{"formula": "hexagonal WN2", "sg": "P6422, #181", "xc": "evGW0", "computed bandgap [eV]": 1.66}
{"formula": "CoPt7N16", "sg": "R-3", "xc": "DFT-r2SCAN", "computed bandgap [eV]": 0.00}
{"formula": "tetragonal YFe5B2", "sg": "P4/mmm, #123", "xc": "DFT-r2SCAN", "computed bandgap [eV]": 0.00}
{"formula": "orthorhombic La3PbSn6", "sg": "Cmmm, #65", "xc": "DFT-r2SCAN", "computed bandgap [eV]": 0.00}
{"formula": "triclinic Ti8GeO3(CO3)15", "sg": "P1, #1", "xc": "DD-r2SCANH with spin-orbit coupling", "computed bandgap [eV]": 4.91}
{"formula": "tetragonal Gd2Mo3O12", "sg": "P-421m, #113", "xc": "DFT-HSE06", "computed bandgap [eV]": 5.09}
{"formula": "orthorhombic CdAlSbTe", "sg": "Pmn21, #31", "xc": "DFT-HSE06", "computed bandgap [eV]": 1.83}
{"formula": "AgIn16Nb15O48", "sg": "P1", "xc": "DFT-HSE06", "computed bandgap [eV]": 0.00}
{"formula": "zircon-type YVO4", "case": "permittivity: HSE06", "xc": "an optimally tuned hybrid with spin-orbit coupling and HSE06's permittivity", "computed bandgap [eV]": 5.22, "measured": "optical gap = 4.0 eV (approximate absorption edge)"}
{"formula": "pyrophanite (MnTiO3)", "sg": "R-3, #148", "xc": "DFT-HSE06", "computed bandgap [eV]": 3.41}
{"formula": "cubic SmBi3O6", "sg": "Ia-3, #206", "xc": "DFT-HSE06", "remark": "4f levels left out", "computed bandgap [eV]": 3.63}
{"formula": "OII-HfO2", "xc": "QSGW", "computed bandgap [eV]": 6.44, "measured": "HfO2 (P21/c): band gap = 5.9 eV"}
{"formula": "rhombohedral In7Ga(AsF6)8", "sg": "R-3, #148", "xc": "DFT-HSE06", "computed bandgap [eV]": 4.67}
{"formula": "cubic AcGaO3", "sg": "Pm-3m, #221", "xc": "DD-r2SCANH with spin-orbit coupling", "computed bandgap [eV]": 5.91}
{"formula": "orthorhombic LaRhS3", "sg": "Pnma, #62", "xc": "DFT-r2SCAN", "computed bandgap [eV]": 0.86}
{"formula": "Ag2BeSiSe4", "sg": "I-4", "xc": "DD-r2SCANH with spin-orbit coupling", "computed bandgap [eV]": 2.75}